cubic NiCu in Pm-3m, no. 221, constrained to the NiAl lattice | DFT-PBE (remark: without LO-TO splitting) | highest Γ-point phonon frequency 230 cm-1
Mo2SeS3, freestanding sheet, uniaxial Δa/a_0 = +1.6%, with a the shortest lattice vector | DFT-PBEsol | electron effective mass 0.47 mₑ
Pb2TiRuO6 in Pmm2, +1.6% biaxial strain in the (001) plane, other dimensions held | DFT (r2SCAN) | maximum local spin moment 1.091 Bohr magnetons
rhombohedral TaNb2C3 in R32, no. 155, under uniaxial strain of -1.5% in the [0001] direction | DFT-PBEsol | atomic volume 11.2 Å³/atom
NiO, sheet | DFT-PBEsol | electronic density of states near the Fermi level (within about 0.2 eV) 0.703 states/eV per atom | electron spin polarization in an energy window around E_F -37.79 % | maximum local spin moment 0.850 Bohr magnetons
FeB-type HfSi in Pnma, no. 62 | optB86b-vdW | electronic density of states near the Fermi level (within about 0.2 eV) 0.202 states/eV per atom
orthorhombic KLaHf2O6 in Amm2, no. 38 | HSE06@PBE | calculated band gap 5.49 eV
hexagonal GeO2 | MACE-MPA-0 (machine-learned potential) | atomic volume 14.4 Å³/atom; vs experiment: volume 13.54 Å³/atom (298 K, diffraction)
AuLi5Cl6 in R3, +2.4% uniaxial strain along [0001], other dimensions held | DFT-PBE | E_strained − E_unstrained 1.197 meV atom⁻¹ | axial stress under uniaxial loading (tensile positive) 0.917 GPa
tetragonal Zn2SSe in P-4m2, no. 115 | Stillinger-Weber (force field) | atomic volume 21.5 Å³/atom
CrF2 in P21/c, -1.2% biaxial strain in the (100) plane | PBE+D3(BJ) | maximum local spin moment 3.049 Bohr magnetons | E_strained − E_unstrained 0.984 meV atom⁻¹ | avg. in-plane stress (+ = tension) -0.918 GPa; vs experiment: unstrained CrF2 (P21/c): ordered moment 3.96 μB (for Cr, 4.2 K)
rhombohedral AsSbSe3 in R3m, no. 160 | DFT (r2SCAN) | m_h* (harmonic average over directions) 0.455 mₑ
rhombohedral Fe3Co3Si2 in R3m, no. 160, under biaxial strain of -4.5% in the (0001) plane, other dimensions fixed | PET-OMat-S (machine-learned potential) | E_strained − E_unstrained 77.36 meV atom⁻¹ | avg. in-plane stress (+ = tension) -27.80 GPa
SnSi13 in R3 | GFN1-xTB (tight binding) | C13 48.43 GPa | C33 159.1 GPa | C44 39.72 GPa | Poisson's ratio ν_H in the Hill approximation 0.278 | calculated Vickers hardness (empirical relation) 6.698 GPa | polycrystalline longitudinal sound velocity 7.517 km s⁻¹
tetragonal Fe2P in P4/nmm, no. 129 | PET-OMat-S (machine-learned potential) | atomic volume 11.2 Å³/atom; vs experiment: Fe2P (P-62m): volume 11.46 Å³/atom (295 K, diffraction)
orthorhombic RuCu3 in Pmmm, no. 47 | DFT-PBE | heat of formation 0.21 eV/atom